Computed values

DFT-PBEsol gives a 2D sheet of WSeTe (+1.2% in-plane biaxial strain) (remark: without LO-TO splitting) a maximum zone-center phonon frequency (no LO-TO splitting) of 280 1/cm.
DFT-r2SCAN predicts that wurtzite cadmium(II) telluride (space group P63mc) has an atomic volume of 35.0 Å³/atom. As measured, CdTe (F-43m) has a volume of 34.01 Å³/atom (diffraction).
DFT-PBE gives TiNbCo4 (space group F-43m) a net magnetization of 0.19 Bohr magnetons per atom.
PET-OMat-S (machine-learned potential) gives TiRuFe2O6 (space group R3) a K_0 of 188 GPa.
rev-vdW-DF2 predicts that IrPtP2F2 (space group P3m1) (external pressure of 1.5 GPa) has a calculated bandgap of 0.00 eV.
PET-OMat-S+D3(BJ) (machine-learned potential) predicts that cuprous aluminum chloride (CuAlCl4) (space group P2/m) ([100] axis strained uniaxially by -1.2%) has an atomic volume of 20.3 Å³/atom. Experimentally, unstrained CuAlCl4 (Pna21) has a volume of 25.06 Å³/atom (293 K, diffraction).
PET-OMAD-S (machine-learned potential) gives ordered NiSi0.25Ge0.75 (space group Pm) ([010] axis strained uniaxially by +1%) an atomic volume of 12.8 Å³/atom.
rSCAN predicts that HfTaC2 (space group C2/m) (P4/mmm order) has a N(E) within ~0.4 eV of E_F of 0.252 states/eV per atom.
WC predicts that EuPdPtAs2 (space group P4/nmm) has a highest spin magnetic moment among all atomic sites of 6.666 Bohr magnetons.
rSCAN predicts that Mn2PtPd5 (space group P4/mmm) has a N(E) within ~0.2 eV of E_F of 0.821 states/eV per atom, a spin polarization near E_F of -22.11 % and a highest spin magnetic moment among all atomic sites of 4.145 Bohr magnetons.
DFT-PBE gives NaY3S3TeSe (space group P-6) a calculated lowest direct bandgap of 1.419 eV.
DFT-PBEsol predicts that ordered Sn0.5Si0.5O2 (space group Fmmm) (fixed GeSiO4 cell) has an average electron effective mass of 0.72 m_e.
DFT-PBEsol gives titanium disulphide (TiS2) (space group Pa-3) a lowest optical phonon frequency at Γ (imaginary shown as negative) of -123.0 1/cm.
rSCAN predicts that SnSiGe2 (space group P-4m2) has a calculated lowest direct bandgap of 0.307 eV.
DFT (LDA) predicts that alpha-calcium difluoride ([001] axis strained uniaxially by +0.5%) has a calculated bandgap of 6.71 eV. Experimentally, unstrained CaF2 (Fm-3m) has a band gap of 12.6 eV.
DFT (LDA) predicts that CdI2-type hafnium(IV) selenide (biaxially strained by -1.5% in the (0001) plane, cell otherwise fixed) has a strain energy per atom of 5.521 meV/atom and an average of the two in-plane principal stresses (tension taken as positive) of -2.099 GPa.